Na9Li4Fe3Zr3Ti5O27 (space group P3) was studied in hybrid DFT (HSE06), where its calculated band gap equals 3.25 eV. Within hybrid DFT (HSE06), CsK2LiGe3Si (space group Pnma) is found to have a calculated band gap of 1.85 eV. Within hybrid DFT (HSE06), Si(CN2)2 (space group Pn-3m) is found to have a calculated band gap of 5.56 eV. Within hybrid DFT (HSE06), Ba5TeS4 (space group P63/mmc) is found to have a calculated band gap of 2.10 eV. Within DFT (r2SCAN), InMo3N5 (space group Pmm2) is found to have a calculated band gap of 0.00 eV. SrBPO5 (space group P31) was studied in hybrid DFT (HSE06), where its calculated band gap equals 7.52 eV. PtGa2SiS6 (space group P21/c) was studied in r2SCAN+rVV10, where its calculated band gap equals 1.67 eV. Within r2SCAN+U+rVV10, β-AgVO3 (space group Cm) (spin polarization neglected) is found to have a calculated band gap of 1.70 eV. La3PdInS7 (lanthanum palladium indium sulfide) (space group P63) was studied in hybrid DFT (HSE06), where its calculated band gap equals 0.93 eV. K21Sm5Th3Sb16 (potassium samarium thorium antimonide) (space group R3) was studied in hybrid DFT (HSE06) (remark: 4f levels left out), where its calculated band gap equals 1.76 eV. Within r2SCAN+rVV10, Rb2PbSn (space group C2/c) is found to have a calculated band gap of 0.97 eV. Within DFT (r2SCAN), Mn3NiC (manganese nickel carbide) (space group Pm-3m) is found to have a calculated band gap of 0.00 eV. Within r2SCAN+U+rVV10, CoSbO2(PO4) (space group P-1) is found to have a calculated band gap of 2.44 eV. Y2Zr2O2N2I3F (space group Pmmn) was studied in an optimally tuned hybrid with spin-orbit coupling, where its calculated band gap equals 3.24 eV. Within hybrid DFT (HSE06), Fr4SnTe4 (francium tin telluride) (space group P-43n) is found to have a calculated band gap of 2.32 eV. CsPbBi intermetallic (space group Pnma) was studied in hybrid DFT (HSE06), where its calculated band gap equals 1.31 eV. La2MgSnTe6 (lanthanum magnesium tin telluride) (space group P4mm) was studied in r2SCAN+rVV10, where its calculated band gap equals 0.00 eV. Within hybrid DFT (HSE06), MgZn3O4 (magnesium zinc oxide) (space group I4/mmm) is found to have a calculated band gap of 3.16 eV. In experiments on Mg0.25Zn0.75O (alloy, wurtzite, P63mc), the band gap is 3.8 eV (film, 300 K, optical absorption). Within r2SCAN+rVV10, ZnMn2SiS5 (space group P21) is found to have a calculated band gap of 2.35 eV. Within r2SCAN+rVV10, Ga2GeTe4 (space group Fd-3m) is found to have a calculated band gap of 0.00 eV. CrSi3 (space group P2/c) was studied in DFT (r2SCAN), where its calculated band gap equals 0.00 eV. MgAl2SiO6 (space group P-1) was studied in DFT (r2SCAN), where its calculated band gap equals 5.41 eV. Within r2SCAN+rVV10, ScCr3As3 (space group P63/mmc) is found to have a calculated band gap of 0.00 eV. Li2SrCr2Se5 (lithium strontium chromium selenide) (space group P3) was studied in DFT (r2SCAN), where its calculated band gap equals 0.72 eV.